Q: What does r2SCAN give for Sc2NbSbO8 in Cm?
A: The low-frequency dielectric constant is 20.1.

Task: estimate the PBE result for calcium lead titanium oxide (CaPbTi2O6) in P4mm.
Answer: low-frequency dielectric constant 28.5
Experiment gives Ca0.50Pb0.50TiO3 (alloy) a static permittivity of 525 (298 K, approximate, ~80 nm thick polycrystalline film).

Task: estimate the PBEsol result for C in Fd-3m (uniaxial strain ∥ [001]: +4.5%).
Answer: low-frequency dielectric constant 5.9
As measured, unstrained C (diamond, Fd-3m) has a static permittivity of 5.5 (298 K).

Task: estimate the PBEsol result for barium zirconium tin oxide (Ba2ZrSnO6) in Fm-3m.
Answer: low-frequency dielectric constant 28.6

Q: What does PBEsol give for K2GeF6 in P-3m1 (uniaxial strain ∥ [0001]: -0.5%)?
A: The low-frequency dielectric constant is 7.3.

Task: estimate the PBE result for otavite (CdCO3) ((10-10) in-plane biaxial strain of -1.2%).
Answer: low-frequency dielectric constant 10.2

Task: estimate the PBEsol result for Sn2GeSiO8 in Cmmm.
Answer: low-frequency dielectric constant 13.3

Task: estimate the PBE result for gallium aluminum nitride (Ga5AlN6) in P3m1.
Answer: low-frequency dielectric constant 10.5

Q: What does PBEsol give for 2H-AlP (using the GaP cell parameters)?
A: The low-frequency dielectric constant is 10.6.
When unstrained AlP (F-43m) is measured, the static permittivity is 9.8 (300 K).

Task: estimate the PBEsol result for scandium aluminum oxide (ScAlO3) in R3c ((0001) in-plane biaxial strain of +1.5%).
Answer: low-frequency dielectric constant 16.6

Q: What does PBEsol give for delafossite CuYO2 in R-3m?
A: The low-frequency dielectric constant is 10.9.

Q: What does PBEsol give for Cd4GeSiO8 in P3m1 (remark: doubtful)?
A: The low-frequency dielectric constant is 10.5.

Q: What does PBEsol give for ruthenium selenide (RuSe2) in Pnnm (remark: doubtful)?
A: The low-frequency dielectric constant is 26.1.

Q: What does PBEsol give for magnesium cadmium zinc telluride (MgCdZn2Te4) in Pm (remark: doubtful)?
A: The low-frequency dielectric constant is 10.9.

Q: What does PBEsol give for zirconium sulfide (ZrS2) in Pca2_1 (+1.5% strain along [100], no Poisson relaxation) (remark: doubtful)?
A: The low-frequency dielectric constant is 26.2.
Measurements on unstrained ZrS2 (CdI2 type, P-3m1) find a static permittivity of 34.5 (in the basal plane, 298 K, infrared reflectance).

Q: What does PBE+D3(BJ) give for LiH2N in P42/ncm?
A: The low-frequency dielectric constant is 6.4.

Task: estimate the PBE result for Pb2ZrTiO6 in P4mm.
Answer: low-frequency dielectric constant 154.2
In the lab, PbZr0.5Ti0.5O3 (tetragonal perovskite, mainly c-axis oriented, slight rhombohedral content, P4mm) shows a static permittivity of 250 (film, along c, 300 K, LCR meter).

Q: What does PBEsol give for GeSiO4 in Cmmm ((001) in-plane biaxial strain of +2%)?
A: The low-frequency dielectric constant is 14.1.

Task: estimate the PBE result for BiSbO4 in Cmmm.
Answer: low-frequency dielectric constant 23.7
Measurements on BiSbO4 (C2/c) find a static permittivity of 20.1 (powder, dielectric measurement at 1 MHz).

Task: estimate the PBE+D4 result for CdI2-type MgI2.
Answer: low-frequency dielectric constant 7.5

Task: estimate the PBE result for ZnAl2O4 spinel in Fd-3m (-1.5% biaxial strain in the (001) plane).
Answer: low-frequency dielectric constant 9.1
Experiment gives unstrained ZnAl2O4 (spinel, Fd-3m) a static permittivity of 8.71 (microwave frequency, transparent SPS ceramic).

Task: estimate the PBEsol result for GaAl3N4 in P-43m (at 16 GPa).
Answer: low-frequency dielectric constant 8.2

Q: What does PBE give for cubic BaZrO3 in Pm-3m (remark: doubtful)?
A: The low-frequency dielectric constant is 67.9.
Measurements on it find a static permittivity of 43 (perovskite, 298 K).

Q: What does PBEsol give for K2SiO3 in Cmc21?
A: The low-frequency dielectric constant is 6.0.